rev-vdW-DF2 gives hexagonal WCrTe₄ (P6̄m2, hexagonal) ((0001) in-plane biaxial strain of +2.4%) a net moment of 0.35 μB per atom.
PBE gives LaYCr2O6 (P4/mmm) (on the lattice of LaYTi2O6) a net moment of 0.60 μB per atom.
PBE gives rhombohedral PrTiO₃ (R3̄c, rhombohedral) ((0001) in-plane biaxial strain of -1%) a net moment of 0.50 μB per atom. Measurements on unstrained PrTiO3 (phase not stated) find a saturation moment per atom of 0.1 μB (4.2 K, net moment of non-collinear magnetic structure, magnetization).
PBE gives trigonal MnTl₃Al₂ (P321, trigonal) a net moment of 0.00 μB per atom.
PBEsol gives a sheet of CoF2 a net moment of 1.00 μB per atom.
PBE gives Na2NiTiO4 (P2/m) a net moment of 0.25 μB per atom.
PBEsol gives hexagonal CoNi₄Cu₅ (P6̄m2, hexagonal) (5 GPa) a net moment of 0.16 μB per atom.
LDA predicts that cubic MnCo₃ (Pm3̄m, cubic) (remark: doubtful) has a net moment of 0.36 μB per atom. When Co0.75Mn0.25 (alloy, Fm-3m) is measured, the saturation moment per atom is 0.5 μB (magnetisation).
PBEsol predicts that tetragonal Sr₂MnFeO₆ (P4/mmm, tetragonal) ((001) in-plane biaxial strain of +1.5%) has a net moment of 0.66 μB per atom.
PBE gives hexagonal Mn₃Sn (P6₃/mmc, hexagonal) (FM) a net moment of 1.31 μB per atom.
r2SCAN predicts that Mn2SSe (R-3m) (+4.5% biaxial strain in the (0001) plane) has a net moment of 0.00 μB per atom.
PBE predicts that tetragonal Mn₂FeNi (P4/mmm, tetragonal) has a net moment of 1.86 μB per atom.
RPBE gives cubic AgCo₂Sn (F4̄3m, cubic) a net moment of 0.75 μB per atom.
PBEsol predicts that tetragonal MnFeNi₆ (P4/mmm, tetragonal) (ε_biax = +3.6% in the (110) plane, all other strains zero) has a net moment of 1.23 μB per atom.
PBEsol+U gives cubic BaSrMnWO₆ (F4̄3m, cubic) (16 GPa) (remark: doubtful: the k-mesh, or the interpolation on it, may be too coarse) a net moment of 0.38 μB per atom.
PBE predicts that hexagonal Co₂Cu₂InTl (P6̄m2, hexagonal) has a net moment of 0.40 μB per atom.